Computed values

With r2SCAN, we obtain for H₄FeNBr₃ (space group No. 173) a unit cell dimension a of 7.510 Å, a cell parameter along the c axis of 6.270 Å, a D_calc of 3.401 g/cc and a mean NN distance of 1.672 Å. When it is measured, a = 7.398, c = 6.331 Å (295 K, powder neutron diffraction).
With HSE06+D3, we obtain for Sn₃Zr₂SSe₉ (space group No. 156) a unit cell dimension a of 3.781 Å, a cell parameter along the c axis of 31.50 Å, a D_calc of 5.457 g/cc, a mean NN distance of 2.675 Å, a distance from zirconium to the closest atom in its first coordination shell of 2.684 Å and a longest center-to-vertex distance in the Zr coordination polyhedron of 2.686 Å.
With r2SCAN, we obtain for Ba₂NiPtRu₂Ge₄ (space group No. 115) a unit cell dimension a of 4.131 Å, a cell parameter along the c axis of 12.48 Å, a D_calc of 7.960 g/cc, a mean NN distance of 2.629 Å, a distance from platinum to the closest atom in its first coordination shell of 2.453 Å and a longest center-to-vertex distance in the Pt coordination polyhedron of 2.453 Å.
Calculations on In₅N₂P₂Sb (space group No. 160) (pressurized to 4 GPa) with r2SCAN yield a unit cell dimension a of 3.896 Å, a cell parameter along the c axis of 49.87 Å, a D_calc of 5.971 g/cc, a mean NN distance of 2.327 Å, a distance from indium to the closest atom in its first coordination shell of 2.121 Å and a longest center-to-vertex distance in the In coordination polyhedron of 2.509 Å.
With HSE06, we obtain for MgGa₂O₄ (magnesium gallium oxide) (space group No. 160) a unit cell dimension a of 5.886 Å, a cell parameter along the c axis of 14.37 Å, a D_calc of 5.262 g/cc and a mean NN distance of 1.932 Å. Experimentally, MgGa2O4 (spinel, Fd-3m) has a density of 5.298 g/cm³ (X-ray density).
With r2SCAN, we obtain for CoNi₇Si₂Ge₂ (space group No. 6) (pressurized to 5 GPa) a unit cell dimension a of 4.987 Å, a b of 3.686 Å, a cell parameter along the c axis of 7.063 Å, a D_calc of 8.585 g/cc, a mean NN distance of 2.306 Å and a distance from germanium to the closest atom in its first coordination shell of 2.317 Å.
With r2SCAN, we obtain for LaCuGa₃ (space group No. 107) a unit cell dimension a of 4.284 Å, a cell parameter along the c axis of 10.39 Å, a D_calc of 7.170 g/cc, a mean NN distance of 2.585 Å, a distance from gallium to the closest atom in its first coordination shell of 2.413 Å and a longest center-to-vertex distance in the Ga coordination polyhedron of 2.666 Å. Experiment gives it a = 4.284, c = 10.448 Å (293 K, diffraction).
Calculations on Ru₂Co₃Ni (space group No. 6) (pressurized to 4.5 GPa) with r2SCAN yield a unit cell dimension a of 6.022 Å, a b of 2.582 Å, a cell parameter along the c axis of 9.259 Å, a D_calc of 10.44 g/cc, a mean NN distance of 2.467 Å and a distance from nickel to the closest atom in its first coordination shell of 2.446 Å.
With r2SCAN+rVV10, we obtain for Ta₂MoS₄Se₂ (space group No. 187) (-3% isotropic strain within the (0001) plane) a unit cell dimension a of 3.221 Å, a cell parameter along the c axis of 19.47 Å, a D_calc of 7.060 g/cc, a mean NN distance of 2.468 Å, a distance from sulfur to the closest atom in its first coordination shell of 2.444 Å and a longest center-to-vertex distance in the S coordination polyhedron of 2.446 Å.
Calculations on PdNb2S6 (space group C2/m) (at 0.5 GPa) with r2SCAN+D3(BJ) yield a unit cell dimension a of 11.69 Å, a b of 3.270 Å, a cell parameter along the c axis of 9.894 Å, a D_calc of 4.700 g/cc, a mean NN distance of 2.397 Å and a distance from sulfur to the closest atom in its first coordination shell of 2.325 Å.
With r2SCAN, we obtain for Pd₂B (space group No. 58) (-1.6% strain applied along the [010] axis) a unit cell dimension a of 4.775 Å, a b of 5.051 Å, a cell parameter along the c axis of 3.164 Å, a D_calc of 9.734 g/cc, a mean NN distance of 2.114 Å and a distance from boron to the closest atom in its first coordination shell of 2.114 Å. As measured, Pd2B (Pnnm) has a = 4.692, b = 5.127, c = 3.11 Å (diffraction, on the paper's own axes). As measured, unstrained Pd2B (orthorhombic, Pnnm) has a density of 9.93 g/cm³ (theoretical density from lattice).
With r2SCAN+D3(BJ), we obtain for As2SSe2 (space group C2/m) (at 0.5 GPa) a unit cell dimension a of 13.49 Å, a b of 3.666 Å, a cell parameter along the c axis of 9.352 Å, a D_calc of 4.908 g/cc, a mean NN distance of 2.399 Å and a distance from sulfur to the closest atom in its first coordination shell of 2.314 Å.